[PBEsol ΔSCF, scaled to measurement] cubic BaF2: lowest Ce³⁺ 4f–5d absorption energy = 4.19 eV, photon energy of Ce(III) 5d-4f luminescence = 4.10 eV